SnSeS (Imma) | PBE | computed minimum direct band gap: 0.430 eV
ordered Cs0.5Li0.5Br (P4/nmm), (100) surface, 15.7 Å thick film | PBEsol | computed minimum direct band gap: 4.375 eV
alpha-LiGaO2 (R-3m), (11-20) surface, 7.3 Å film | HSE06@PBE | computed minimum direct band gap: 4.132 eV; vs measured: LiGaO2 (Pna21): optical gap 5.6 eV (at an unstated temperature, on a sample made by ion exchange)
ordered In0.4Ga0.6P (Imm2), (100) surface, 4.0 Å thick film | PBE0@PBE | computed minimum direct band gap: 3.201 eV; vs measured: In0.4Ga0.6P (alloy, F-43m): band gap 1.85 eV (approximate; 30-35 nm film made by In ion implantation of GaP(111) and annealing)
cesium tin chloride (Cs2SnCl6) (Fm-3m), (111) surface, 17.3 Å thick film | HSEsol | computed minimum direct band gap: 3.960 eV; vs measured: bulk Cs2SnCl6 (Fm-3m): optical gap 4.39 eV (powder, UV-vis absorption edge)
CuPt-ordered InAs0.5Sb0.5, (11-20) surface, 11.1 Å thick film | PBEsol | computed minimum direct band gap: 0.445 eV; vs measured: InAs0.5Sb0.5 (alloy, zinc blende, F-43m): band gap 0.11 eV (film, 5 K, magneto-infrared transmission)
MgSiN2 (P3m1), (11-20) surface, 9.3 Å film | HSE06@PBE | computed minimum direct band gap: 2.996 eV; vs measured: MgSiN2 (Pna21): smallest direct gap 6.35 eV (film, optical transmittance)
ordered InSe0.5S0.5 (P3m1), two-dimensional structure, layer count 3 | HSE06 | computed minimum direct band gap: 1.787 eV
ordered Sn0.75Ge0.25O (P21) | PBE0@PBE | computed minimum direct band gap: 2.879 eV
HfPtS2Se2 (Pm), two-dimensional structure, 1-layer-thick film | optB88-vdW | computed minimum direct band gap: 0.968 eV
Cd2SSe (R3m), (11-20) surface, 8.4 Å film | HSE06@PBE | computed minimum direct band gap: 2.372 eV
indium aluminum nitride (In2AlN3), (100) slab, ≈10-Å-thick layer with the outermost In substituted by Sc, indices in the ordered crystal's lattice basis | WC | computed minimum direct band gap: 1.639 eV